In the lab, unstrained SiC (33R, R3m) shows a band gap of 3.0 eV (4.2 K). Within GFN1-xTB (tight binding), 33R-silicon carbide (R3m) (+1.5% biaxial strain in the (0001) plane) is found to have a computed band-gap energy of 2.23 eV.

Within WC, MgCdHg2SeTe3 (Cm) is found to have a computed band-gap energy of 0.00 eV.

Within HSE06 hybrid DFT, LaSc₅O₉ (Cm) (-1.6% uniaxial strain along [010]) is found to have a computed band-gap energy of 4.66 eV.

LiAg2SbS4 (I-4) was studied in WC, where its computed band-gap energy equals 0.74 eV.

Fr₄ZnP₂ (R-3m) was studied in TASK, where its computed band-gap energy equals 2.25 eV.

Cd3Hg3Se5Te (P3m1) (-0.5% biaxial strain in the (10-10) plane) was studied in N12, where its computed band-gap energy equals 0.00 eV.

Measurements on Zr (P63/mmc) find a band gap of 0 eV (a metal, no gap). alpha-zirconium (P6₃/mmc) was studied in sX-LDA, where its computed band-gap energy equals 0.00 eV.

Within DFT (PBEsol), ordered Ba₀.₇₅Sr₀.₂₅O (Pm-3m) is found to have a computed band-gap energy of 1.95 eV.